First-principles data

ordered Hg<sub>0.5</sub>Zn<sub>0.5</sub>S (space group R3m); r²SCAN; lattice parameter a: 3.978 Å; unit cell dimension c: 19.85 Å
intermetallic YAuCu<sub>4</sub> (space group F-43m), neutral vacant Y site (VY), 24-atom simulation cell; PBE; mean outward displacement of first-shell atoms from the defect site: -0.045 Å; displacement d<sub>max</sub> of the most displaced host atom: 0.057 Å
ordered Mg<sub>2</sub>Si<sub>0.5</sub>Ge<sub>0.5</sub> (space group P4/mmm), Cu substituting for Mg (CuMg), 1/16 substitution; PET-OMat-S (machine-learned potential); ΔE<sub>sub</sub>: 0.87 eV
orthorhombic GeSe; r2SCAN+rVV10; calculated direct band gap: 1.066 eV [experiment: smallest direct gap 1.15 eV (single crystal, room-temperature absorption)]